Simulation summary

Ti3Mn3Sn2 (P-6m2) (-0.5% uniaxial strain along [0001]) was studied in PBE (remark: doubtful), where its average DOS within approximately ±0.2 eV of the Fermi level equals 1.183 states/eV per atom, its degree of spin polarisation around EF equals -24.27 %, its maximum local spin moment equals 2.703 μB, its energy difference ΔE with respect to the unstrained lattice equals 0.084 meV/atom and its tension-positive uniaxial stress equals -0.670 GPa.

When CrN (Fm-3m) is measured, the volume is 8.92 Å³/atom (diffraction). Within PET-OMat-S (machine-learned potential), rock salt CrN (remark: not the ground state) is found to have a V/N of 8.8 Å³/atom.

Within SCAN, FeCoB₂ (Pmc2₁, no. 26) is found to have an average DOS within approximately ±0.2 eV of the Fermi level of 0.309 states/eV per atom, a degree of spin polarisation around EF of -47.48 % and a maximum local spin moment of 1.516 μB.

MnCl2 (P42/nmc) was studied in PBE+D3(BJ) (remark: not the ground state), where its V/N equals 25.6 Å³/atom.